Calculated properties

Calculations on ZnSiSe3 (Cm) (external pressure of 1.5 GPa) with rVV10 yield a cell length a of 14.41 Å, a b lattice parameter of 3.599 Å, a cell parameter along the c axis of 9.038 Å, a theoretical density of 4.700 g/cc and a ⟨d_NN⟩ of 2.392 Å. Calculations on TiN (biaxially strained by +0.75% in the (001) plane) with MEAM (force field) yield a strain energy E_s of 2.262 meV atom⁻¹ and a mean in-plane stress (negative in compression) of 4.941 GPa. Calculations on Cd3Mn2Te5 (R-3m) (spin-unpolarized) with GGA-PBEsol yield a density of states N(E) averaged over approximately E_F ± 0.4 eV of 0.843 states/eV per atom and an energy relative to the FM-initialized state of 890.2 meV per Mn atom. With GGA-PBE, we obtain for ordered Ta0.75Nb0.25C (Cmmm) ([001] axis strained by +3%, remaining dimensions unchanged) a ⟨d_NN⟩ of 2.239 Å, a minimum first-shell coordination distance d_min of Nb of 2.252 Å and a maximum distance from Nb to its first-shell neighbors of 2.285 Å. With GGA-PBE, we obtain for Ti4TaCN4 (Imm2) a theoretical density of 7.346 g/cc, a ⟨d_NN⟩ of 2.135 Å, a cell length a of 3.041 Å, a b lattice parameter of 4.296 Å, a cell parameter along the c axis of 15.24 Å and a Ta-site bond length averaged over the 6 nearest neighbours of 2.163 Å. With optB88-vdW, we obtain for ZrSSe (P3m1) a conduction-band effective mass of 0.57 m₀. Calculations on ordered Mg0.5Zn0.5Te (P-4m2) with GGA-PBE (remark: without LO-TO splitting) yield a top zone-centre optical mode of 263 cm-1. With GGA-PBEsol, we obtain for CsAgF3 (I4/mcm) (biaxially strained by -3.6% in the (100) plane) a V/N of 16.7 Å³ per atom. Experiment gives unstrained CsAgF3 (I4/mcm) a volume of 17.94 Å³/atom (diffraction). With GGA-PBE, we obtain for Ba3Zr2S4Te3 (I4mm) a density of states N(E) averaged over approximately E_F ± 0.4 eV of 0.168 states/eV per atom. With GGA-PBEsol, we obtain for ZrWSe2Te2 (P2/m) a theoretical density of 7.999 g/cc, a ⟨d_NN⟩ of 2.641 Å, a cell length a of 6.160 Å, a b lattice parameter of 3.512 Å, a cell parameter along the c axis of 6.605 Å and a conventional unit cell angle β of 91.36 °. With LDA, we obtain for CoNi2Cu3Sn2 (Pm) (under uniaxial strain of -1.5% in the [100] direction) a calculated band gap of 0.00 eV. Calculations on antiperovskite Co3GaN with GGA-PBE yield a magnetic moment of 0.50 Bohr magnetons per atom. Calculations on Ru3Co (P-6m2) with GGA-PBEsol yield a mean ρ_0 × λ over crystal directions of 5.232 10⁻¹⁶ Ω m². With GGA-PBE, we obtain for Ti4GaC2Bi (P-6m2) (under uniaxial strain of +0.75% in the [0001] direction) a density of states N(E) averaged over approximately E_F ± 0.2 eV of 0.485 states/eV per atom, a strain energy E_s of 0.552 meV atom⁻¹ and a tension-positive uniaxial stress of 1.457 GPa. Calculations on chalcopyrite CuGaSe2 with r²SCAN yield a calculated band gap of 0.52 eV. When it is measured, the band gap is 1.73 eV (chalcopyrite, low temperature). With PET-OMat-S (machine-learned potential), we obtain for TaTi2RuSi4 (Pmmm) (remark: without LO-TO splitting) a top zone-centre optical mode of 393 cm-1.